DFT results

According to DFT (r2SCAN), Fe2O7Sb2 (C2/m, No. 12) (remark: not the ground state) has a K_0 of 83 GPa.
According to DFT (LDA), ordered Cd0.5Zn1.5AuAg3 (C2/m, No. 12) has a cell volume per atom of 16 Å^3/atom.
According to MACE-MPA-0 (machine-learned potential), AsCuIn2Se2 (I-4m2, No. 119) (-1.5% biaxial strain in the (001) plane) has a wavenumber of the lowest-lying optical phonon at the Brillouin zone centre (negative if imaginary) of 46.77 cm-1.
At the hybrid DFT (HSE06) level, PdSn2 (I4/mcm, No. 140) shows a cell volume per atom of 21 Å^3/atom. In experiments on PdSn2 (I41/acd), the volume is 21.37 Å³/atom (diffraction).
According to hybrid DFT (HSE06), H6KLuRu (F-43m, No. 216) has a calculated lowest direct band-gap energy E_dir of 3.820 eV.
According to DFT-PBEsol, Na3S3SeTa (Cm, No. 8) (remark: doubtful) has a directional harmonic mean hole mass ⟨1/m_h*⟩⁻¹ of 2.093 m0.
According to DFT (LDA), Mg2Pb3S3Se2 (R3m, No. 160) has a cell volume per atom of 23 Å^3/atom.
According to hybrid DFT (HSE06), AuCuLa10 (I4/mmm, No. 139) has an electronic DOS in a window of about ±0.4 eV centered on the Fermi energy of 1.232 states/eV per atom, a max. Γ phonon freq. (computed cell) of 97.09 cm-1 and an alloy formation enthalpy from the P4/mmm parent compounds La5Au and La5Cu of 0.744 meV/atom.
At the hybrid DFT (HSE06) level, InNbTa (I4mm, No. 107) shows a calculated electronic band gap of 0.0 eV.
At the M06-HF level, CaCd2Sb2 (P-3m1) (at 4 GPa) shows a calculated lowest direct band-gap energy E_dir of 5.646 eV.
According to DFT (r2SCAN), Mo2Cr3Fe (R-3m) has a cell volume per atom of 13 Å^3/atom.
According to DFT (r2SCAN), fergusonite LuO4Ta (C2/c, No. 15) (-1.5% uniaxial strain along [001]) has a length of lattice vector a of 6.887 Å, a b-axis length of 10.88 Å, a cell parameter along the c axis of 4.950 Å, a ρ of 9.876 g cm⁻³, an average nearest-neighbor distance of 1.950 Å and a minimum first-shell distance around Ta of 1.860 Å. Experiment gives unstrained LuO4Ta (phase not stated) a density of 9.75 g/cm³.